r²SCAN run on LaRh3B (space group Pm-3m) finished: volume = 15.5 Å³/atom [experiment: volume = 15.42 Å³/atom (diffraction)]
MACE-MPA-0 (machine-learned potential) run on Sb₃InO₄S₂ (space group Amm2), at 8 GPa finished: volume = 14.6 Å³/atom
HSE run on ordered KTa₀.₅Nb₀.₅O₃ (space group Amm2), +1.5% (001) biaxial strain finished: computed smallest direct gap = 3.052 eV
r²SCAN run on InRbS₂ (space group I4/mcm) finished: static dielectric constant = 7.7
rev-vdW-DF2 run on 3R-WSe₂ finished: computed smallest direct gap = 1.612 eV [experiment: WSe2 (2H, P63/mmc): smallest direct gap = 1.78 eV (single crystal, 117 K, A exciton series limit, n = 2 to 5, thickness above 200 nm, exciton absorption series)]
CHGNet 0.3.0 (machine-learned potential) run on Bi₃SbTe₆, two-dimensional structure, uniaxial Δa/a0 = -1.2%, with a the shortest lattice vector finished: energy relative to the unstrained cell = 0.210 meV/atom, uniaxial stress, positive in tension = -0.157 N/m
PET-OMat-S (machine-learned potential) run on Zn₃PtSiS₂ (space group R3̄m) finished: lowest optical phonon at the zone centre (negative if imaginary) = -127.4 cm⁻¹
PBE+U run on VRb₂F₅ (space group Cmcm) finished: magnetic moment = 0.25 μB/atom
DFT-LDA run on MnZnSb2O7 (space group C2), +1.6% uniaxial strain along [010] finished: volume = 13.7 Å³/atom
r²SCAN run on ScLaBiFeO6 (space group R3), +1.5% uniaxial strain along [0001] (remark: not the ground state) finished: volume = 13.1 Å³/atom
revTPSS run on MoVO₅ (space group I4mm) (remark: doubtful: it includes the strain energy of another functional's geometry) finished: formation energy = -1.86 eV/atom
MS2 run on IrTa₂ (space group I4/mcm) (remark: doubtful: it includes the strain energy of another functional's geometry) finished: formation energy = -0.39 eV/atom
r²SCAN run on TaGeSi (space group I4mm) finished: computed band gap = 0.00 eV [experiment: TaGeSi (phase not stated): band gap = 0 eV (metallic, no gap)]
PBE+D4 run on Bi4O3Te3, sheet finished: ionization potential = 5.17 eV
GGA-PBE run on Sn₂GeSeTe₂ (space group P3m1) finished: formation energy = -0.26 eV/atom
DFT-LDA run on ordered MoS₁.₅Se₀.₅ (space group P3m1), uniaxial strain ∥ [11̄00]: +3% (remark: doubtful: it includes the strain energy of another functional's geometry) finished: energy relative to the unstrained cell = 15.54 meV/atom
PET-OMat-S (machine-learned potential) run on Ti₂YSi₂ (space group P3̄m1) finished: lowest optical phonon at the zone centre (negative if imaginary) = 128.7 cm⁻¹
GGA-PBEsol run on ordered SrZr₀.₅Hf₀.₅O₃ (space group Fm3̄m) (remark: doubtful) finished: hole mass (harmonic mean over directions) = 1.237 m_e
GGA-PBE run on ordered Hf₀.₅Zr₀.₅GeO₄ (space group I4̄) finished: static dielectric constant = 18.6
DFT-LDA run on SnS (space group Pnma) finished: formation energy = -0.52 eV/atom [experiment: formation enthalpy = -0.518 eV/atom (298 K)]
GGA-PBE run on RuSrO₃ (space group I4/mcm) finished: density of states within about 0.2 eV of the Fermi level = 0.437 states/eV per atom, spin polarisation near the Fermi level = -36.00 %, largest spin moment on one atom = 1.315 μB, energy relative to the C2/m structure = -17.15 meV/atom [experiment: RuSrO3 (perovskite, Pnma): ordered moment = 1.4 μB (for Ru, neutron diffraction)]
PBE0 run on ZrHfO4 (space group P-4m2), on the lattice of ZrTiO4 finished: computed smallest direct gap = 7.032 eV
r²SCAN run on Heusler Co2MnSb (space group Fm-3m) finished: largest spin moment on one atom = 3.597 μB, Poisson's ratio (Hill average) = 0.290, longitudinal speed of sound in a polycrystal = 5.704 km/s, transverse speed of sound in a polycrystal = 3.103 km/s, elastic Debye temperature = 434.8 K
SevenNet-l3i5 (machine-learned potential) run on Cr2O3 (space group R-3c) finished: volume = 10.3 Å³/atom [experiment: volume = 9.64 Å³/atom (298 K, diffraction)]
GGA-PBEsol run on FeMnGe (space group P6₃/mmc) finished: lattice constant a = 4.054 Å, lattice constant c = 4.970 Å, density = 8.610 g/cm³, mean distance to the nearest neighbour = 2.389 Å, shortest distance from Mn to its first shell of neighbours = 2.485 Å, longest distance from Mn to its first shell of neighbours = 2.650 Å [experiment: a = 4.104, c = 5.224 Å (Ni2In type)]
DFT-LDA run on NiIrMn₆N₂ (space group P4/mmm), at 5 GPa finished: density of states within about 0.2 eV of the Fermi level = 1.126 states/eV per atom
GGA-PBEsol run on VTiSiGe (space group Pm), +1.6% biaxial strain in (010), no Poisson relaxation finished: mean distance to the nearest neighbour = 2.526 Å, shortest distance from Ge to its first shell of neighbours = 2.564 Å, longest distance from Ge to its first shell of neighbours = 3.026 Å
WC run on TiSiC₂ (space group R3m), +2% biaxial strain in (0001), no Poisson relaxation (remark: doubtful) finished: electron effective mass = 0.99 m_e
PBE+U run on PbNi₃Rb₂F₁₂ (space group R3̄m) finished: lattice constant a = 7.405 Å, lattice constant c = 19.15 Å
GGA-PBEsol run on PdS₂ (space group I4₁/amd) (remark: doubtful: it includes the strain energy of another functional's geometry) finished: formation energy = 0.08 eV/atom [experiment: PdS2 (Pbca): formation enthalpy = -81.2 kJ/mol (298 K)]
GGA-PBE run on ZnFePBr (space group Pm), -0.8% (100) biaxial strain finished: magnetic moment = 0.00 μB/atom
MACE-MPA-0 (machine-learned potential) run on TlSbTi₂O₆ (space group Amm2) finished: volume = 13.4 Å³/atom